Calculated properties

triclinic ordered Al0.75Ga0.25P0.25As0.5Sb0.25 (P1) was studied in DFT-r2SCAN, where its V/N equals 23.7 Å3/atom.

Within AM05, tetragonal Mo2IrRh (P4/mmm) (+2.4% biaxial strain in the (001) plane) is found to have a V/N of 14.7 Å3/atom.

PbSn (Pmna) was studied in DFT (LDA), where its V/N equals 35.0 Å3/atom.

Within DFT-PBEsol, tetragonal YTeBr (P4/nmm) is found to have a V/N of 26.6 Å3/atom.

Within PET-OMat-S+D3(BJ) (machine-learned potential), trigonal BaMg2N2 (P-3m1) (at 9 GPa) is found to have a V/N of 14.4 Å3/atom.

Within rMS-RPBEl, trigonal ordered Al0.5In0.5AgO2 (P-3m1) is found to have a V/N of 13.2 Å3/atom.

Within DFT-r2SCAN, cubic RhNiCuSi (F-43m) is found to have a V/N of 11.7 Å3/atom.

tetragonal ordered Mg0.2Zn0.8Te0.8Se0.2 (I-4) was studied in DFT-r2SCAN, where its V/N equals 28.3 Å3/atom.

monoclinic La2YScO8 (Cm) was studied in DFT-r2SCAN, where its V/N equals 13.6 Å3/atom.

Mn4Pt4BiSb3 (P-43m) was studied in DFT-PBEsol, where its V/N equals 19.7 Å3/atom.

Within MACE-MPA-0 (machine-learned potential), stannite Cu2HgSnSe4 (I-42m) is found to have a V/N of 25.5 Å3/atom. In the lab, it shows a volume of 24.25 Å³/atom (diffraction).

SrGa2Al4 (Cmmm) was studied in r²SCAN+SOC, where its V/N equals 19.7 Å3/atom.